crystal; symmetry; system; method; remark; result; measured
Mn-Cu-Au-Sn compound Mn3Cu2AuSn2; Pm; -; MACE-MPA-0 (machine-learned potential); doubtful: the cell and its end members may not have kept one structure; enthalpy of mixing ΔH_mix from the Amm2 end members Mn3Cu3Sn2 and Mn3Au3Sn2 -5.134 meV atom⁻¹; -
Sn2GeSi9; P31m; -; MACE-MPA-0 (machine-learned potential); -; formation energy 0.1 eV/atom; -
Sc3Al2InN6 (scandium aluminum indium nitride); Cm; -; SCAN; doubtful: it includes the strain energy of another functional's geometry; formation energy -1.5 eV/atom; -
GaAlN2; P3m1; (11-20) surface, 4.7 Å film; HSE06@PBE; -; calculated band gap 2.8 eV; -
WMoSTe3; P3m1; neutral tellurium monovacancy (site 1 of 3), 24-site supercell, all Δμ = 0 relative to the elemental phases; DFT-LDA; doubtful: it includes the strain energy of another functional's geometry; formation energy 2.7 eV; -
TiMoC (titanium molybdenum carbide); P3m1; (11-20) face, slab thickness = 6.0 Å; DFT (PBEsol); -; work function 3.6 eV; -
Sr-Bi compound SrBi3; -; thin film exposing the (111) face, around 12 Å in thickness; PBE+D3(BJ); doubtful; D(E) averaged from about 0.2 eV below to about 0.2 eV above E_F 0.697 states/eV per atom; -
ZrSnS4 (zirconium tin sulfide); P2/m; 2D sheet, 2-layer slab; HSE03; -; calculated smallest direct gap 1.581 eV; -
aluminum monoxycarbide (Al2CO); Ima2; (100) face, slab thickness = 7.9 Å; DFT-LDA; doubtful: it includes the strain energy of another functional's geometry; surface energy σ 1.7 J/m2; -
Ir-Sn compound IrSn4; Ccce; (110) face, slab thickness = 8.5 Å; RPBE; -; calculated band gap 0.0 eV; bulk IrSn4 (I41/acd): band gap 0 eV (a metal, no gap)
beta-germanium nitride; -; -; PBE0; -; "calculated largest E_g near the Fermi energy 4.546 eV; calculated energy separation between the highest filled and lowest empty states 4.546 eV"; -
HfTa3Se7O; Pmm2; -; DFT (PBEsol); doubtful: the cell and its end members may not have kept one structure; enthalpy of mixing ΔH_mix from the Pmmm end members HfTa3O8 and HfTa3Se8 66.39 meV atom⁻¹; -
NbVO5 (niobium vanadium oxide); Cm; (010) face, slab thickness = 3.7 Å; DFT (PBE); doubtful: it includes the strain energy of another functional's geometry; surface energy σ 0.5 J/m2; -
GeSiO4; P21; -; DFT (PBE); -; atomic volume 16 A^3/atom; -
ordered W0.5Mo0.5Te2; -; bromine at the tellurium position (next to 2 Mo and 1 W) in a sheet, 6.25% Br-doped; DFT (PBE); -; work function 3.5 eV; -
lutetium niobate (LuNbO4); P2/c; (001) face, slab thickness = 10.5 Å; DFT (PBE); -; "⟨d_NN⟩ 1.941 angstrom; slab thickness between the outermost nuclei 9.874 angstrom; shortest interatomic distance 1.836 angstrom"; -
tetragonal Be12Ti; -; -; r2SCAN meta-GGA; -; D(E) averaged from about 0.4 eV below to about 0.4 eV above E_F 0.205 states/eV per atom; -
Mo3CrN4; P-6m2; (11-20) surface, 5.6 Å film; r2SCAN meta-GGA; doubtful: it includes the strain energy of another functional's geometry; surface energy σ 2.4 J/m2; -
AlInGa6Sb6As2; Imm2; -; DFT (PBE); -; formation energy -0.2 eV/atom; -
Sn2GeSiO8; I-4; neutral Sn vacancy (8-fold site), 24-atom cell; SCAN; -; "calculated largest E_g near the Fermi energy 1.403 eV; calculated energy separation between the highest filled and lowest empty states 0.000 eV"; -
In2GaAl2Sb5 (indium gallium aluminum antimonide); Imm2; -; MACE-MPA-0 (machine-learned potential); -; formation energy -0.1 eV/atom; -
MnGaGe; P4/nmm; Ti substituting for Mn, 12.5% Ti; TPSS; -; "D(E) averaged from about 0.4 eV below to about 0.4 eV above E_F 0.429 states/eV per atom; spin polarization near the Fermi level 16.26 %; total spin moment per cell 15.59 μB; highest spin moment of any atom 2.399 μB"; -
Re-Al compound Re3Al; Cmcm; carbon at the aluminum position, site fraction 1/6; DFT (PBEsol); -; energy of substitution 2.8 eV; -
Pt3Se4Te2; C2/m; (100) face, slab thickness = 13.4 Å; DFT (PBEsol); doubtful: it includes the strain energy of another functional's geometry; surface energy σ 0.8 J/m2; -
Si2CGe; P3m1; neutral antisite silicon on the germanium sublattice (site 1 of 2), 32-atom supercell; GFN1-xTB (tight binding); -; D(E) averaged from about 0.4 eV below to about 0.4 eV above E_F 0.066 states/eV per atom; -
Mo4S5SeTe2; P3m1; neutral antisite selenium on the sulfur sublattice (site 5 of 5), 36-site supercell, all Δμ = 0 relative to the elemental phases; SevenNet-0+D3(BJ) (machine-learned potential); -; formation energy 0.4 eV; -
Hf2ZrSe3Te3; Cm; 2D sheet, 2-layer slab; DFT (PBEsol); -; work function 5.0 eV; -
SnGe3Si2N8; Pm; -; r2SCAN meta-GGA; -; "calculated largest E_g near the Fermi energy 2.379 eV; calculated energy separation between the highest filled and lowest empty states 2.379 eV"; -
ordered W0.6Mo0.4; Fmmm; (010) face, slab thickness = 6.7 Å; r2SCAN meta-GGA; -; work function 4.9 eV; -
GaBP2; R3m; -; r2SCAN meta-GGA; -; "isotropic shear modulus μ (Hill approximation) 85.96 GPa; aggregate Young's modulus Y (VRH) 205.6 GPa; elastic stiffness coefficient c11 219.0 GPa; elastic stiffness coefficient c12 50.69 GPa; elastic stiffness coefficient c13 47.70 GPa; elastic stiffness coefficient c33 290.9 GPa"; -
anatase-type zirconia; -; (001) face, slab thickness = 10.7 Å; HSE06@PBE; -; CBM depth below vacuum 2.0 eV; ZrO2 (phase not stated): electron affinity 2.07 eV
aluminum selenide (Al2Se3); Cc; tellurium at the selenium position (site 1 of 3), site fraction 1/18; DFT (PBEsol); -; "lattice constant a 11.73 angstrom; unit cell dimension b 6.749 angstrom; c lattice constant 7.336 angstrom; ⟨d⟩ from the doped site to its 2 NNs 2.526 angstrom; atomic volume change ΔΩ/Ω_0 1.483 %"; -